Q: What does LDA give for Zr$_{4}$ZnGa (#97)?
A: The DOS near E$_{F}$ (about ±0.4 eV) is 0.893 states/eV per atom.

Task: estimate the v2-sregTM result for Mn$_{2}$NiPt$_{9}$ (#164) ((0001) plane strained biaxially by +1.6%).
Answer: DOS near E$_{F}$ (about ±0.4 eV) 0.929 states/eV per atom, spin polarization near the Fermi level -4.98 % and largest on-site spin moment 3.773 μ_B

Task: estimate the r²SCAN+D3(BJ) result for ordered Cd$_{0.75}$Hg$_{0.25}$O (#10).
Answer: DOS near E$_{F}$ (about ±0.4 eV) 0.149 states/eV per atom, Γ-point frequency of the computational cell's topmost phonon branch 412.3 cm-1 and E$_{mix}$ (ref. HgO and CdO, both Pnma) 42.78 meV atom⁻¹

Q: What does r²SCAN give for Ta$_{5}$Ge (#10)?
A: The DOS near E$_{F}$ (about ±0.4 eV) is 0.727 states/eV per atom.

Q: What does LDA give for RuAl$_{2}$ (#123)?
A: The DOS near E$_{F}$ (about ±0.4 eV) is 0.402 states/eV per atom and the Γ-point frequency of the computational cell's topmost phonon branch is 418.5 cm-1.

Q: What does HSE06 give for NaLi$_{2}$Se$_{9}$ (#44)?
A: The DOS near E$_{F}$ (about ±0.4 eV) is 0.234 states/eV per atom.

Task: estimate the GGA-PBEsol result for TiNbVBi (#139).
Answer: DOS near E$_{F}$ (about ±0.4 eV) 0.838 states/eV per atom, Voigt–Reuss–Hill shear modulus 43.68 GPa, Hill-averaged Young's modulus 118.6 GPa, Γ-point frequency of the computational cell's topmost phonon branch 252.1 cm-1, E$_{mix}$ (ref. Ti$_{2}$VBi and Nb$_{2}$VBi, both P4/mmm) -3.309 meV atom⁻¹ and polycrystalline Poisson's ratio ν (Hill average) 0.358

Q: What does vdW-DF3-opt1 give for SnPtS$_{2}$SeTe (#8)?
A: The DOS near E$_{F}$ (about ±0.4 eV) is 0.152 states/eV per atom and the E$_{mix}$ (ref. Pt$_{2}$S$_{2}$SeTe and Sn$_{2}$S$_{2}$SeTe, both Cm) is -35.70 meV atom⁻¹.

Task: estimate the HSE06 result for CV2 (P-3m1).
Answer: DOS near E$_{F}$ (about ±0.4 eV) 0.344 states/eV per atom

Q: What does HSE12 give for Zr$_{2}$PdSi$_{2}$ (#12)?
A: The DOS near E$_{F}$ (about ±0.4 eV) is 0.408 states/eV per atom.

Q: What does OFR2 give for Mg$_{2}$PdAuAl (#15)?
A: The DOS near E$_{F}$ (about ±0.4 eV) is 0.343 states/eV per atom.

Q: What does SCAN give for cubic dititanium carbide?
A: The DOS near E$_{F}$ (about ±0.4 eV) is 0.493 states/eV per atom.

Q: What does HSE03 give for Lu3Sc3TaO12 (R3) (remark: doubtful: the average over energy may be far from the value at the Fermi level itself, and can even change the other way)?
A: The DOS near E$_{F}$ (about ±0.4 eV) is 0.509 states/eV per atom.

Task: estimate the PBEsol+SOC result for NiFe (#12).
Answer: DOS near E$_{F}$ (about ±0.4 eV) 0.834 states/eV per atom, largest on-site spin moment 2.519 μ_B and largest orbital moment magnitude on any atom 0.045 μ_B
In the lab, NiFe (alloy, Fm-3m) shows an ordered moment of 2.6 μB (for Fe, neutron diffuse scattering).

Task: estimate the HSE06 result for CuNi5B6 (Cm).
Answer: DOS near E$_{F}$ (about ±0.4 eV) 0.168 states/eV per atom

Task: estimate the r²SCAN result for TiAg (#187) (3/3 superlattice).
Answer: DOS near E$_{F}$ (about ±0.4 eV) 0.794 states/eV per atom, polarization-averaged intraband plasma energy 2.883 eV, in-plane Drude plasma frequency 3.275 eV, intraband plasma frequency ω$_{p}$ (E ∥ c) 1.867 eV, orientation-averaged ρλ product 20.20 10⁻¹⁶ Ω m² and basal-plane ρλ 16.17 10⁻¹⁶ Ω m²

Task: estimate the r²SCAN+SOC result for Sc$_{3}$Hf$_{2}$AlRh$_{6}$ (#71).
Answer: DOS near E$_{F}$ (about ±0.4 eV) 0.552 states/eV per atom

Task: estimate the GGA-PBEsol result for Fe6AlGaSi4 (I4/mmm).
Answer: DOS near E$_{F}$ (about ±0.4 eV) 0.634 states/eV per atom

Q: What does BEEF-vdW give for SnSb$_{3}$ (#25)?
A: The DOS near E$_{F}$ (about ±0.4 eV) is 0.459 states/eV per atom.

Q: What does optB88-vdW give for B$_{2}$Al$_{4}$N$_{3}$As$_{3}$ (#156)?
A: The DOS near E$_{F}$ (about ±0.4 eV) is 0.189 states/eV per atom.

Task: estimate the GGA-PBEsol result for elemental gallium (Ga) (#166).
Answer: DOS near E$_{F}$ (about ±0.4 eV) 0.271 states/eV per atom

Task: estimate the GGA-PBEsol result for Hf$_{2}$MnIr (#139).
Answer: DOS near E$_{F}$ (about ±0.4 eV) 0.383 states/eV per atom

Q: What does PBEsol+U+SOC give for BaRuIrGe$_{2}$ (#22)?
A: The DOS near E$_{F}$ (about ±0.4 eV) is 0.410 states/eV per atom.

Task: estimate the r²SCAN result for AuPSe$_{2}$ (#1).
Answer: DOS near E$_{F}$ (about ±0.4 eV) 0.173 states/eV per atom